Task: estimate the r2SCAN+rVV10 result for WSiO<sub>5</sub> (I4/m).
Answer: formation energy -2.6 eV/atom

Task: estimate the HSE06 hybrid DFT result for ReW<sub>5</sub>MnLa<sub>3</sub>O<sub>24</sub> (P1).
Answer: theoretical band gap 3.5 eV

Task: estimate the r2SCAN+rVV10 result for LaBO<sub>3</sub> (C2/c).
Answer: volume 13 Å³/atom
In experiments on LaBO3 (Pnma), the volume is 12.52 Å³/atom (diffraction).

Q: What does r2SCAN+rVV10 give for PdO<sub>2</sub> (Pnma)?
A: The magnetic moment is 0.0 μB/atom.

Task: estimate the r2SCAN meta-GGA result for the (1 0 3) facet of La<sub>3</sub>CSb (Pnma).
Answer: surface energy 0.8 J/m2

Q: What does r2SCAN meta-GGA give for Nb<sub>3</sub>Ta<sub>2</sub>O<sub>12</sub> (Pbcn) (remark: the magnetic order is undecided)?
A: The magnetic moment is 0.0 μB/atom.

Q: What does r2SCAN meta-GGA give for the (0001) facet of Hf<sub>3</sub>Mg<sub>2</sub>O<sub>8</sub> (P6<sub>3</sub>mc) (remark: may be polar)?
A: The surface energy is 1.0 J/m2.

Task: estimate the r2SCAN meta-GGA result for ZnGa2SiN4 (Pmn21).
Answer: formation energy -0.8 eV/atom

Task: estimate the r2SCAN meta-GGA result for the (101) surface plane of Cs4Se3Zn (P2_1/m).
Answer: surface energy 0.2 J/m2

Task: estimate the HSEsol result for GaMg<sub>11</sub>Se<sub>8</sub>S<sub>4</sub> (P1).
Answer: volume 25 Å³/atom

Task: estimate the HSE06 hybrid DFT result for alpha-quartz GeO<sub>2</sub> (P3<sub>1</sub>21).
Answer: theoretical least direct gap 5.58 eV, theoretical band gap with spin-orbit coupling 5.48 eV, density 4.11 g/cm³ and energy above competing phases 11 meV/atom
In the lab, it shows a band gap of 6.6 eV (hexagonal, quartz type) and a density of 4.228 g/cm³ (α-quartz type, 298 K).

Task: estimate the r2SCAN meta-GGA result for GdDy3Ni4 (Pm) (remark: 4f moments left out; the magnetic order is undecided).
Answer: magnetic moment 0.9 μB/atom

Task: estimate the HSE06 hybrid DFT result for BaRh2Se4 (P21/m).
Answer: theoretical least direct gap 1.95 eV and theoretical band gap with spin-orbit coupling 1.68 eV

Task: estimate the r2SCAN meta-GGA result for NaTa<sub>11</sub>B<sub>4</sub>Bi<sub>2</sub> (Pmmm).
Answer: bulk modulus 128 GPa

Task: estimate the r2SCAN meta-GGA result for TiFe<sub>2</sub>Si (Cm).
Answer: largest atomic moment 2.95 μB, magnetisation 0.73 T, size of the spin polarisation at Fermi level 21 % and lead of parallel spins over the best other order 12 meV per magnetic atom

Q: What does r2SCAN meta-GGA give for Ni4BeHg2Zn2 (I4/mmm)?
A: The formation energy is -0.1 eV/atom.